| Compound | Space group | Method | Result | observed |
|---|---|---|---|---|
| Ca3 Na9 O4 | R-3m | r2SCAN | volume per atom 24 Å^3/atom | - |
| K1 Na2 Ni1 Sn3 | Cmcm | r2SCAN+rVV10 | ΔEf -0.2 eV atom⁻¹ | - |
| Tl2O | P63/mmc | DD-r2SCANH with spin-orbit coupling | bandgap difference (lowest direct − fundamental, DD-r2SCANH) 0.45 eV | - |
| Ge2 Lu1 Ni1 | Cmcm | r2SCAN | volume per atom 17 Å^3/atom | Ge2 Lu1 Ni1 (Immm): volume = 16.95 Å³/atom (293 K, diffraction) |
| Au1 Mg2 Zn3 | P63/mmc | r2SCAN | ΔEf -0.3 eV atom⁻¹ | - |
| K1 O12 V1 W3 | R3 | HSE06 | theoretical VBM–CBM gap 4.2 eV | - |
| B1 KH | - | r2SCAN | r2SCAN high-frequency relative permittivity 2.58 | - |
| Cu1 Sc1 Se2 | C2/m | HSE06 | theoretical VBM–CBM gap 1.5 eV | - |